Simulation summary

Calculations on tetragonal HgInGa4Se8 (P-42m, No. 111) ((001) in-plane biaxial strain of -1%) with WC (remark: doubtful: the average over energy may be far from the value at the Fermi level itself, and can even change the other way) yield a N(E) within ~0.4 eV of EF of 0.230 states/eV per atom.
In experiments on Y2O3 (C-type cubic bixbyite, Ia-3), the bulk modulus is 147 GPa (powder, high-pressure XRD). Calculations on A-type yttrium sesquioxide (P-3m1, No. 164) with r2SCAN meta-GGA yield a K0 of 152 GPa.
Calculations on cubic Ca3IrO6 (Fm-3m, No. 225) with r2SCAN meta-GGA yield a volume of 14 Å^3/atom.
Calculations on trigonal RaCd2P2 (P-3m1, No. 164) with PET-MAD-S 1.6 (machine-learned potential) yield an elastic stiffness constant C44 of 17.31 GPa, a VRH Poisson's ratio of 0.289, a longitudinal acoustic velocity (polycrystalline average) of 3.618 km/s, a speed of sound (shear waves, polycrystal) of 1.972 km/s and a Debye temperature from elastic constants of 217.8 K.
With rev-vdW-DF2, we obtain for rhombohedral Pb5Se6 (R-3m, No. 166) a ΔHf of -0.4 eV per atom.
With r2SCAN meta-GGA, we obtain for 2H-barium nickel trioxide ((0001) in-plane biaxial strain of -2%) (remark: doubtful: two programs disagree under PBEsol) a strain energy Es of 8.651 meV/atom.
Calculations on orthorhombic ordered Mg0.25Hg0.25Zn0.5Te (Amm2, No. 38) with ωB97X yield a calculated Eg of 5.6 eV.
With DFT-LDA, we obtain for orthorhombic MnFeNi2 (Pmmm, No. 47) (remark: not the ground state) a net magnetic moment μ of 1.2 Bohr magnetons per atom.
With SOGGA11, we obtain for VAsSiO (Pmma) a net magnetic moment μ of 0.3 Bohr magnetons per atom.
Calculations on trigonal NbCr3Al2C2 (P3m1, No. 156) ((0001) in-plane biaxial strain of -1%) with HSE06 hybrid DFT yield a strain energy Es of 3.215 meV/atom and a mean in-plane stress (negative in compression) of -4.194 GPa.
With DFT-LDA, we obtain for tetragonal TiCu2Al (P4/mmm, No. 123) a net magnetic moment μ of 0.0 Bohr magnetons per atom.
Calculations on cubic Ir2HgGa (Pm-3m, No. 221) with r2SCAN meta-GGA yield a real part of the complex refractive index at 193 nm of 2.485.